First-principles data

Hf3Co4Zn (R-3m) | r2SCAN | D_calc 11.87 g/cm³ | average nearest-neighbour interatomic distance 2.621 Å | a 4.349 Å | cell parameter along the c axis 21.43 Å | average first-shell bond length around the Hf site 2.804 Å
NaCaScF6 (P3) | PBEsol | arithmetic mean of the Voigt and Reuss shear moduli 46.67 GPa | aggregate Young's modulus Y (VRH) 119.4 GPa | elastic stiffness constant C11 157.0 GPa | elastic stiffness constant C12 58.03 GPa | elastic stiffness constant C13 63.82 GPa
SrMgGa2 (R3m) | SevenNet-l3i5 (machine-learned potential) | elastic stiffness constant C44 15.28 GPa | νH 0.288 | vL (polycrystal) 3.291 km/s | speed of sound (shear waves, polycrystal) 1.795 km/s | elastic Debye temperature θD 199.8 K
Mg2Cd2ZnTe5 (R3m) | HSE06 (remark: without LO-TO splitting) | top zone-centre optical mode 279 cm⁻¹
La2Ir2Pd (C2/m) | SevenNet-0 (machine-learned potential) | frequency of the highest optical mode at Γ in the computed cell 155.3 cm⁻¹
zincblende ZnSe (F-43m), +1.5% uniaxial strain along [001] | SOGGA (remark: without LO-TO splitting) | top zone-centre optical mode 213 cm⁻¹ [experiment: unstrained ZnSe (zinc blende, F-43m): highest zone-centre phonon 205 cm⁻¹ (powder, 300 K, Raman scattering)]
CaAg2GeS4 (I222), -0.75% uniaxial strain along [100] | SevenNet-0 (machine-learned potential) | frequency of the lowest Γ-point optical mode (negative values denote imaginary frequencies) 46.11 cm⁻¹
ordered MgSn0.5Si0.5As2 (I-4) | PET-OMAD-S (machine-learned potential) | elastic stiffness constant C44 31.86 GPa | νH 0.319 | vL (polycrystal) 4.565 km/s | speed of sound (shear waves, polycrystal) 2.353 km/s | elastic Debye temperature θD 266.8 K
AuInSb2 (Pmm2) | HSE06 (remark: doubtful: it relaxed to a cell whose proportions differ from the given one's by over 8%) | atomic volume 24.1 Å3/atom
MgGeN2 (I-42d), -1.2% biaxial strain in the (110) plane | PET-OMat-S (machine-learned potential) | energy difference ΔE with respect to the unstrained lattice 3.041 meV/atom | average in-plane normal stress (+ tensile, − compressive) -3.335 GPa
MgZr2Si (P4/mmm) | SG4 | frequency of the lowest Γ-point optical mode (negative values denote imaginary frequencies) 176.5 cm⁻¹
ordered Al2Sb0.5As0.5Bi (I-4) | r2SCAN | atomic volume 28.9 Å3/atom